Ti₄Ru₃Al (space group P4/mmm, no. 123) by PET-OMAD-S (machine-learned potential) → bulk modulus 172 GPa
K2CdThTe3S (space group Pm) by PBEsol → bulk modulus 20 GPa
Li₃BiTe₄ (space group Cmmm, no. 65) by PBEsol → bulk modulus 40 GPa
Nd₂Ni₂GeSi (space group P6̄m2, no. 187) by PET-OMat-S (machine-learned potential) → bulk modulus 91 GPa
CaLa₂SnO₆ (space group R3, no. 146) by PBEsol → bulk modulus 106 GPa
ScHfN (space group P-6m2) by PBEsol → bulk modulus 137 GPa
SrYAu₂Ga₂ (space group P3̄m1, no. 164) by PBEsol → bulk modulus 68 GPa
antiperovskite Cr₃GaN by PBEsol → bulk modulus 262 GPa
TaTiVSi₆ (space group Fmm2, no. 42) by PBEsol → bulk modulus 173 GPa
TiSe (space group P6̄m2, no. 187) by PBEsol → bulk modulus 129 GPa
ZnScGaS₃Te (space group P1, no. 1) by PBEsol → bulk modulus 25 GPa
Bi₂SeO₆ (space group Ccce, no. 68) by MACE-MPA-0 (machine-learned potential) → bulk modulus 135 GPa
CuSi₂P₃ (space group Imm2, no. 44) by PBEsol → bulk modulus 105 GPa
Ga₃Al₂AsBi₄ (space group Imm2, no. 44) by PBEsol → bulk modulus 46 GPa
Li₂BaMg₂Ga₂ (space group R3̄m, no. 166) by HSE06 → bulk modulus 30 GPa
TiZrGe₂As₂ (space group P4mm, no. 99) by PBEsol → bulk modulus 123 GPa
RbBaSb (space group P6₃/mmc, no. 194) by PBEsol → bulk modulus 24 GPa
TiZrNi (space group I4mm, no. 107) by SevenNet-0 (machine-learned potential) → bulk modulus 114 GPa
Ag₂Al (space group Fm3̄m, no. 225) by PBEsol → bulk modulus 87 GPa
Nb2MoS5Se (space group Cm) by rVV10 → bulk modulus 52 GPa
FeAlGe (space group P4/nmm, no. 129) by HSE06 → bulk modulus 150 GPa
SrMg₂PAs (space group P3m1, no. 156) by PET-MAD-S 1.6 (machine-learned potential) → bulk modulus 50 GPa
MgAg₅ (space group F4̄3m, no. 216) by MACE-MPA-0 (machine-learned potential) → bulk modulus 69 GPa
Au₃TaSe₄ (space group P4̄3m, no. 215) by LDA → bulk modulus 38 GPa
Co₈AgPd (space group C2/m, no. 12) by MACE-MPA-0 (machine-learned potential) → bulk modulus 165 GPa
MoPt₂Au (space group P4/mmm, no. 123) by EAM (force field) → bulk modulus 190 GPa
VMoGe₄ (space group C2/m, no. 12) by PBEsol → bulk modulus 163 GPa
gamma-MgH₂ (space group Pbcn, no. 60), relaxed from Pca21 by PBEsol → bulk modulus 49 GPa [experiment: bulk modulus = 44 GPa (295 K)]
BaCaCuIn (space group R3m) by PBEsol → bulk modulus 19 GPa
BaNi₃Ga₂ (space group P6/mmm, no. 191) by PBEsol → bulk modulus 104 GPa
LaCu2Si3 (space group P6/mmm) by HSEsol → bulk modulus 117 GPa
LaZn₂Ga₃ (space group P6/mmm, no. 191) by MACE-MPA-0 (machine-learned potential) → bulk modulus 67 GPa